First-principles data

- ZnAl (space group No. 187): PBEsol volume 15.5 Å³/atom
- Co3Ag2Cu (space group P3m1): EAM (force field) bulk modulus 140 GPa
- CaCl₂ (space group No. 225), keeping the SrCl₂ lattice: GW (G0W0@PBE) computed smallest direct gap 7.385 eV; vs experiment: unstrained CaCl2 (Pnnm): band gap = 10.5 eV (single crystal, XPS and quantum yield)
- full-Heusler AlFe₂Nb, (001) biaxial strain, ε = -0.75%: PBEsol volume 12.4 Å³/atom
- WZnCdO₄ (space group No. 26): r²SCAN+rVV10 (remark: doubtful: it includes the strain energy of another functional's geometry) formation energy -1.59 eV/atom
- SnGe (space group No. 216): r²SCAN volume 28.8 Å³/atom
- NiNa₂O₂ (space group No. 71): PBEsol volume 12.2 Å³/atom; vs experiment: NiNa2O2 (Cmc21): volume = 11.84 Å³/atom (diffraction)
- SiGe (space group Pmma): PBE0@PBE computed band gap 1.52 eV; vs experiment: Si0.5Ge0.5 (alloy, amorphous): optical gap = 1.45 eV (film, hydrogenated a-Si,Ge:H, about 50 at.% Ge, glow discharge, Tauc plot)
- RuNbSr₂O₆ (space group No. 87): PBEsol largest spin moment on one atom 0.744 μB
- In₈Mn₄La (space group No. 139): r²SCAN (remark: doubtful: it includes the strain energy of another functional's geometry) formation energy -0.15 eV/atom
- TiMo (space group R-3m): r²SCAN formation energy 0.20 eV/atom
- α-GaN: HSE06 computed band gap 2.97 eV; vs experiment: band gap = 3.36 eV (bulk)